Computed values

AuF₆Li (space group R3̄, no. 148), (101̄0) surface plane, 4.3 Å film; PBEsol; conduction band minimum below the vacuum level 7.52 eV
AlGaO₃, substitutional Hg on the Ga site in a sheet, 1 in 7; AM05 (remark: doubtful: it includes the strain energy of another functional's geometry); substitution energy E_sub 4.60 eV
GaAl5N3As3 (space group P3m1); r2SCAN+rVV10; DOS within ~0.4 eV of E_F 0.063 states/eV per atom
Si₃Sn₅ (space group P4̄3m, no. 215); PBEsol; mean atomic volume 29.0 Å3/atom
CNNbW (space group P3m1, no. 156), (112̄0) surface plane, 8.7 Å film; PBEsol; surface energy 3.55 J/m^2
Ge₃N₈Si₃ (space group C2, no. 5), neutral N vacancy (site 1 of 4), 28-atom cell; rSCAN; net μ_spin per cell 1 μ_B; maximum spin magnetic moment on a single atom 0.172 μ_B
Cl₃PY₂ (space group P4/mmm, no. 123), substitutional Te on the P site, 1 in 4; PET-OMat-S (machine-learned potential); substitution energy E_sub -0.80 eV
CaMg3H8 (space group Immm); r²SCAN; calculated E_gap 3.29 eV
Al₃CoNi₂ (space group P3̄m1, no. 164), substitutional Zn on the Al site (next to 2 Co and 6 Ni), 1 in 18; PBEsol (remark: doubtful); net μ_spin per cell 1.17 μ_B
MoW₂ (space group P3̄m1, no. 164), (101̄0) surface plane, 15.4 Å film; PBE; DOS within ~0.2 eV of E_F 0.591 states/eV per atom
BN (space group P6̄m2, no. 187); r2SCAN+rVV10; mean atomic volume 8.8 Å3/atom; vs measured: BN (F-43m): volume = 5.91 Å³/atom (diffraction)
Ga5AlN3P3 (space group P3m1), neutral Ga vacancy (site 3 of 5), 48-atom cell; PBEsol (remark: doubtful); net μ_spin per cell 0.375 μ_B; maximum spin magnetic moment on a single atom 0.081 μ_B